Calculated properties

Sc$_4$ZrO in C2/c, uniaxially strained by +1.5% along [100]
functional: r²SCAN
density of states within about 0.4 eV of the Fermi level: 1.069 states/eV per atom
energy relative to the unstrained cell: 1.688 meV/atom
uniaxial stress, positive in tension: 1.819 GPa

Y$_3$As$_2$Bi in P-3m1
functional: r²SCAN
density of states within about 0.4 eV of the Fermi level: 0.153 states/eV per atom

IrCo$_2$Ni$_8$ in C2/m, uniaxially strained by -1% along [010]
functional: GGA-PBEsol
density of states within about 0.4 eV of the Fermi level: 1.365 states/eV per atom
spin polarisation near the Fermi level: -43.74 %
largest spin moment on one atom: 1.736 μB
energy relative to the unstrained cell: 0.590 meV/atom
uniaxial stress, positive in tension: -1.732 GPa

MoPt$_3$Te$_8$ in C2/m
functional: r2SCAN+rVV10
remark: doubtful: the average over energy may be far from the value at the Fermi level itself, and can even change the other way
density of states within about 0.4 eV of the Fermi level: 0.424 states/eV per atom

Ba$_2$La$_2$CuAgO$_8$ in Amm2
functional: r²SCAN
density of states within about 0.4 eV of the Fermi level: 0.246 states/eV per atom

Co$_2$O in Pnnm, in the Co$_2$N lattice
functional: HSE
density of states within about 0.4 eV of the Fermi level: 0.179 states/eV per atom
spin polarisation near the Fermi level: -78.52 %
largest spin moment on one atom: 2.041 μB

ordered Sc$_2$Ni$_3$Si$_{0.5}$Ge$_{0.5}$ in P-3m1, uniaxially strained by +1.6% along [11-20]
functional: mBEEF
density of states within about 0.4 eV of the Fermi level: 0.560 states/eV per atom

HfPd6Ge6 in P6/mmm
functional: HSE
density of states within about 0.4 eV of the Fermi level: 0.390 states/eV per atom

Zr$_2$TiPtSe$_8$ in P2/m, at p = 3 GPa
functional: HSE06+D3(BJ)
density of states within about 0.4 eV of the Fermi level: 0.072 states/eV per atom

Ta$_5$Al$_3$ in I4/mcm, in the Ta$_5$Ga$_3$ lattice
functional: r²SCAN
remark: doubtful: the average over energy may be far from the value at the Fermi level itself, and can even change the other way
density of states within about 0.4 eV of the Fermi level: 0.609 states/eV per atom

orthorhombic MnCoSi, (001) biaxial strain, ε = +2%
functional: optB88-vdW
density of states within about 0.4 eV of the Fermi level: 0.694 states/eV per atom
spin polarisation near the Fermi level: -20.62 %
largest spin moment on one atom: 2.901 μB
experiment: unstrained MnCoSi (Pnma): ordered moment = 2.6 μB (for Mn, 4.2 K, neutron diffraction)

Ba$_2$CaScTi$_2$O$_9$ in P-3m1
functional: HSE
density of states within about 0.4 eV of the Fermi level: 0.374 states/eV per atom

BaRuPtO$_6$ in P312
functional: TM
density of states within about 0.4 eV of the Fermi level: 0.356 states/eV per atom
spin polarisation near the Fermi level: 64.21 %
largest spin moment on one atom: 1.341 μB

RuIrNi$_4$Al$_2$C in P4/mmm, uniaxially strained by +2.4% along [110]
functional: r²SCAN
density of states within about 0.4 eV of the Fermi level: 0.582 states/eV per atom
energy relative to the unstrained cell: 3.772 meV/atom
uniaxial stress, positive in tension: 4.034 GPa

HfZr2VTe8 in P2/m
functional: TM
density of states within about 0.4 eV of the Fermi level: 0.427 states/eV per atom
spin polarisation near the Fermi level: 40.54 %
largest spin moment on one atom: 1.575 μB

Mn$_2$ZnGa in I4/mmm
functional: HISS
density of states within about 0.4 eV of the Fermi level: 0.386 states/eV per atom
largest spin moment on one atom: 3.799 μB

TaS2 in Pa-3
functional: rev-vdW-DF2
density of states within about 0.4 eV of the Fermi level: 0.893 states/eV per atom
energy relative to the P-6m2 structure: 413.9 meV/atom

Ti$_5$VAg$_8$ in Cmmm, (001) biaxial strain, ε = +1.2%
functional: GGA-PBEsol
remark: not the ground state
density of states within about 0.4 eV of the Fermi level: 0.737 states/eV per atom
spin polarisation near the Fermi level: 14.83 %
largest spin moment on one atom: 2.017 μB
energy relative to the unstrained cell: 3.851 meV/atom
mean in-plane stress, positive in tension: 3.020 GPa

NbSn$_2$ in Fddd, (001) biaxial strain, ε = -0.8%
functional: r²SCAN
density of states within about 0.4 eV of the Fermi level: 0.491 states/eV per atom
energy relative to the unstrained cell: 2.049 meV/atom
mean in-plane stress, positive in tension: -1.731 GPa

USSe in Pnma, uniaxially strained by +1.5% along [100]
functional: rVV10
density of states within about 0.4 eV of the Fermi level: 1.401 states/eV per atom
spin polarisation near the Fermi level: 96.92 %
largest spin moment on one atom: 1.919 μB

Au$_2$InPd$_7$Sn$_2$ in Cm, in the Au$_2$AgPd$_7$Sn$_2$ lattice
functional: HSE03+SOC
density of states within about 0.4 eV of the Fermi level: 0.341 states/eV per atom

Mn$_2$V$_3$AlS$_8$ in R-3m
functional: GGA-PBEsol
density of states within about 0.4 eV of the Fermi level: 0.555 states/eV per atom
spin polarisation near the Fermi level: -68.36 %
largest spin moment on one atom: 3.707 μB

Sr$_4$Cr$_3$O$_{10}$ in I4/mmm, (001) biaxial strain, ε = +0.8%
functional: GGA-PBEsol
remark: not the ground state
density of states within about 0.4 eV of the Fermi level: 0.478 states/eV per atom
spin polarisation near the Fermi level: 87.64 %
largest spin moment on one atom: 1.844 μB
energy relative to the unstrained cell: 1.142 meV/atom
mean in-plane stress, positive in tension: 1.580 GPa

LaPdMnGe$_2$ in I-4m2, FM configuration
functional: GGA-PBEsol
density of states within about 0.4 eV of the Fermi level: 0.578 states/eV per atom
spin polarisation near the Fermi level: -4.34 %
largest spin moment on one atom: 3.340 μB